Calculated properties

revTPSS predicts that B1 muriate of potash (remark: without LO-TO splitting) has a highest Γ-point phonon frequency of 127 cm⁻¹. In the lab, it shows a highest zone-centre phonon of 145.4 cm⁻¹. PBE+D3 gives Cs₂HgSe₂ (Pbam, No. 55) an enthalpy of formation of -0.9 eV per atom. rVV10 predicts that anatase titanium(IV) oxide has a mean atomic volume of 12 Å³ per atom. Experimentally, TiO2 (I41/amd) has a volume of 11.17 Å³/atom (diffraction). r2SCAN meta-GGA predicts that β-tripotassium hexafluoroaluminate has an energy of cohesion of 4.58 eV per atom. RPBE predicts that α-AgGaO2 (R-3m) has a computed bandgap of 0.5 eV. Experiment gives AgGaO2 (R-3m) an optical gap of 2.4 eV (powder, optical onset). revPBE+D3 predicts that P-phase sodium metaniobate (Pbcm, No. 57) has an enthalpy of formation of -2.5 eV per atom. In experiments on it, the formation enthalpy is -1299 kJ/mol (orthorhombic perovskite, powder, 298 K, oxide melt solution calorimetry with thermochemical cycle). HLE17 gives trigonal tellurium (on the r2SCAN+rVV10 structure) a computed E_g (direct) of 0.41 eV. Experiment gives it a band gap of 0.33 eV. AM05 gives antimony telluride iodide (C2/m, No. 12) an enthalpy of formation of -0.2 eV per atom. When it is measured, the formation enthalpy is -55.9 kJ/mol (at 298 K, by electromotive force measurements). PBE0 predicts that C16 Zr₂Ni has a site-resolved spin magnetic moment of Ni of 0.00 μ_B. DFT-LDA gives coulsonite (FeV₂O₄) an isotropic shear modulus of 41.0 GPa, an E_iso of 116 GPa, an orientation-averaged Poisson's ratio of 0.410, a C11 of 279 GPa, a C12 of 183 GPa and a C13 of 183 GPa. r2SCAN0 gives titanite-type CaSi₂O₅ (C2/c, No. 15) a C33 of 403 GPa, a C44 of 31.8 GPa and a C66 of 103 GPa. DFT (PBEsol) predicts that vacancy-ordered double perovskite cesium hexaiodotellurate(IV) has a mean atomic volume of 43 Å³ per atom. PBE0 gives elpasolite caesium silver bismuth chloride a C33 of 37.1 GPa, a C44 of 7.8 GPa and a C66 of 7.8 GPa. In experiments on Cs2AgBiCl6 (Fm-3m), the C44 is 8.6 GPa (give or take 1, at 293 K, by Brillouin light scattering, on a single crystal). TASK gives CsTa₃O₆(SeO₃)₂ (P3̄m1, No. 164) (on the r2SCAN structure) a computed bandgap of 3.8 eV. PBE0 predicts that L12 Mn3Ir (Pm-3m) has a magnetic moment of 1.0 μ_B/atom. r2SCAN+rVV10 gives orthorhombic silicon(IV) selenide an enthalpy of formation of -0.5 eV per atom. In experiments on it, the formation enthalpy is -180 kJ/mol (298 K, thermochemical tables). r2SCAN with spin-orbit coupling, by independent particles and with the shift to HSE06's gap, where absorption reaches 1 per μm predicts that α-stannous sulfide (on the r2SCAN+rVV10 structure) (remark: by direct transitions alone, 0.39 eV above the indirect gap) has a computed E_g (optical) of 1.55 eV. Experiment gives it a band gap of 1.08 eV (300 K, optical absorption). BLYP gives BaNd₂ZnO₅ (I4/mcm, No. 140) a static ε_r of 38. When it is measured, the static permittivity is 22.6 (ceramic, microwave frequency). LAK gives rock-salt LiBr (Fm-3m) an a-axis lattice constant of 5.518 Å. In experiments on it, a = 5.49 Å (298 K). vdW-DF2 gives corundum-type dititanium trioxide a mean atomic volume of 11 Å³ per atom. As measured, it has a volume of 10.44 Å³/atom (diffraction). DFT (PBE) predicts that double perovskite tricalcium tungstate has a mean atomic volume of 13 Å³ per atom. Measurements on it find a volume of 12.91 Å³/atom (diffraction). BLYP predicts that perovskite KZnF3 (Pm-3m) has an a-axis lattice constant of 4.162 Å. In the lab, it shows a = 4.06 Å (perovskite, cubic perovskite cell). PBE0 gives EuMg2Sb2 (P-3m1) (remark: in its own antiferromagnetic order) a magnetic moment of 0.0 μ_B/atom. Experiment gives EuMg2Sb2 (P-3m1) a saturation moment per atom of 1.4 μB (trigonal CaAl2Si2-type, single crystal, in a saturating field, 1.8 K, isothermal magnetization up to 5.5 T). PET-OMATPES (a learned potential that was trained on r2SCAN), at its own relaxed structure and not DFT's gives karelianite (divanadium trioxide) a mean atomic volume of 10 Å³ per atom. When V2O3 (R-3c) is measured, the volume is 9.88 Å³/atom (diffraction).